First-principles data

[r²SCAN] FePtAl2 [Fm-3m] (remark: metallic, and in good metals electrons carry most of the heat): bulk over shear modulus = 1.78, longitudinal sound speed = 5.33 km/s, transverse sound speed = 3.02 km/s, mean sound speed = 3.36 km/s, Debye temperature = 423 K, minimum lattice thermal conductivity = 1.1 W/(m K)
[r²SCAN] Cs2PdF6 [Fm-3m]: bulk over shear modulus = 2.41, longitudinal sound speed = 2.48 km/s, transverse sound speed = 1.28 km/s, mean sound speed = 1.44 km/s, Debye temperature = 157 K, minimum lattice thermal conductivity = 0.38 W/(m K)
[r²SCAN] Hf5CuSb3 [P63/mcm] (remark: metallic, and in good metals electrons carry most of the heat): bulk over shear modulus = 1.81, longitudinal sound speed = 4.35 km/s, transverse sound speed = 2.45 km/s, mean sound speed = 2.73 km/s, Debye temperature = 299 K, minimum lattice thermal conductivity = 0.70 W/(m K)
[r²SCAN] CrRu5Al4 [P4/mmm] (remark: metallic, and in good metals electrons carry most of the heat): bulk over shear modulus = 1.80, longitudinal sound speed = 6.84 km/s, transverse sound speed = 3.86 km/s, mean sound speed = 4.30 km/s, Debye temperature = 541 K, minimum lattice thermal conductivity = 1.5 W/(m K)
[r²SCAN] TaNbGaC [P63mc] (remark: metallic, and in good metals electrons carry most of the heat): bulk over shear modulus = 1.69, longitudinal sound speed = 5.88 km/s, transverse sound speed = 3.38 km/s, mean sound speed = 3.76 km/s, Debye temperature = 461 K, minimum lattice thermal conductivity = 1.2 W/(m K)
[r²SCAN] Hf4AuInN2 [P-6m2] (remark: metallic, and in good metals electrons carry most of the heat): bulk over shear modulus = 1.78, longitudinal sound speed = 4.73 km/s, transverse sound speed = 2.68 km/s, mean sound speed = 2.98 km/s, Debye temperature = 350 K, minimum lattice thermal conductivity = 0.87 W/(m K)
[r2SCAN+rVV10] Zr3Se4 [P63/m] (remark: metallic, and in good metals electrons carry most of the heat): bulk over shear modulus = 1.70, longitudinal sound speed = 4.53 km/s, transverse sound speed = 2.60 km/s, mean sound speed = 2.89 km/s, Debye temperature = 294 K, minimum lattice thermal conductivity = 0.63 W/(m K)
[r2SCAN+rVV10] C14H10N4 [P-1]: bulk over shear modulus = 2.38, longitudinal sound speed = 4.33 km/s, transverse sound speed = 2.25 km/s, mean sound speed = 2.52 km/s, Debye temperature = 356 K, minimum lattice thermal conductivity = 1.1 W/(m K)
[r²SCAN] Ca2ZrTiAs4 [P2/m] (remark: metallic, and in good metals electrons carry most of the heat): bulk over shear modulus = 1.56, longitudinal sound speed = 5.42 km/s, transverse sound speed = 3.19 km/s, mean sound speed = 3.53 km/s, Debye temperature = 374 K, minimum lattice thermal conductivity = 0.83 W/(m K)
[r2SCAN+rVV10] La6Sb3P2Se [C2/m] (remark: metallic, and in good metals electrons carry most of the heat): bulk over shear modulus = 1.71, longitudinal sound speed = 4.47 km/s, transverse sound speed = 2.56 km/s, mean sound speed = 2.84 km/s, Debye temperature = 269 K, minimum lattice thermal conductivity = 0.54 W/(m K)
[r²SCAN] α-TeO2 [P41212]: bulk over shear modulus = 1.96, longitudinal sound speed = 3.38 km/s, transverse sound speed = 1.86 km/s, mean sound speed = 2.08 km/s, Debye temperature = 250 K, minimum lattice thermal conductivity = 0.65 W/(m K); vs expt.: longitudinal speed of sound = 3.512 km/s (tetragonal, 298 K, Hill average from single-crystal constants, ultrasonic pulse), transverse speed of sound = 0.617 km/s (slow shear wave), mean speed of sound = 1.907 km/s (single crystal, 303 K), Debye temperature = 231.9 K (single crystal, 303 K, from elastic constants, resonant ultrasound elastic constants)
[r2SCAN+U] Ba3VO5 [P4/ncc]: bulk over shear modulus = 2.08, longitudinal sound speed = 4.36 km/s, transverse sound speed = 2.36 km/s, mean sound speed = 2.63 km/s, Debye temperature = 301 K, minimum lattice thermal conductivity = 0.75 W/(m K)
[r²SCAN] MgTiCu4Al2 [P4/mmm] (remark: metallic, and in good metals electrons carry most of the heat): bulk over shear modulus = 2.03, longitudinal sound speed = 5.94 km/s, transverse sound speed = 3.24 km/s, mean sound speed = 3.61 km/s, Debye temperature = 450 K, minimum lattice thermal conductivity = 1.2 W/(m K)
[r²SCAN] La4ScIn3 [I4/mmm] (remark: metallic, and in good metals electrons carry most of the heat): bulk over shear modulus = 2.04, longitudinal sound speed = 3.23 km/s, transverse sound speed = 1.76 km/s, mean sound speed = 1.96 km/s, Debye temperature = 187 K, minimum lattice thermal conductivity = 0.39 W/(m K)
[r2SCAN+U] Ni2FeGeO6 [P1]: bulk over shear modulus = 2.28, longitudinal sound speed = 7.57 km/s, transverse sound speed = 3.99 km/s, mean sound speed = 4.46 km/s, Debye temperature = 624 K, minimum lattice thermal conductivity = 1.9 W/(m K)
[r²SCAN] Sr2Rh3PdGa4 [P-4m2] (remark: metallic, and in good metals electrons carry most of the heat): bulk over shear modulus = 3.17, longitudinal sound speed = 4.40 km/s, transverse sound speed = 2.07 km/s, mean sound speed = 2.33 km/s, Debye temperature = 260 K, minimum lattice thermal conductivity = 0.67 W/(m K)